{"formula": "LaSbIn2O6", "sg": "#164", "xc": "MACE-MPA-0+D3(BJ) (machine-learned potential)", "V/N [A^3/atom]": 15.2}
{"formula": "Ti4C3N", "sg": "#221", "case": "[001] axis strained uniaxially by +3%", "xc": "PBE+D2", "V/N [A^3/atom]": 10.1}
{"formula": "NiPtCo", "sg": "#156", "xc": "SevenNet-0 (machine-learned potential)", "remark": "not the ground state", "V/N [A^3/atom]": 12.7}
{"formula": "ordered NbS1.5Se0.5", "sg": "#156", "xc": "GFN1-xTB (tight binding)", "V/N [A^3/atom]": 16.5}
{"formula": "In2AsSb", "sg": "P4mm", "case": "started as P4mm", "xc": "DFT (PBE)", "V/N [A^3/atom]": 26.9}
{"formula": "Cd3ZnS4", "sg": "P-43m", "case": "+1% biaxial strain in the (001) plane", "xc": "DFT (PBEsol)", "V/N [A^3/atom]": 23.3}
{"formula": "Au2PdSn", "sg": "#225", "xc": "DFT (PBEsol)", "V/N [A^3/atom]": 17.5}
{"formula": "Sn2SbTaO6", "sg": "#87", "xc": "DFT-LDA", "V/N [A^3/atom]": 13.8}
{"formula": "CuPb3Se2Te2", "sg": "Pm", "xc": "SevenNet-0 (machine-learned potential)", "V/N [A^3/atom]": 31.2}
{"formula": "GeSiO4", "sg": "P21/c", "case": "+2% uniaxial strain along [001]", "xc": "rigid-ion Morse (force field)", "V/N [A^3/atom]": 9.0}
{"formula": "VRuGe", "sg": "#46", "xc": "DFT (PBE)", "V/N [A^3/atom]": 14.4}
{"formula": "AgGaS2 (AGS)", "sg": "#38", "xc": "DFT (PBEsol)", "V/N [A^3/atom]": 21.6, "lab value": "AgGaS2 (I-42d): volume = 21.15 Å³/atom (diffraction)"}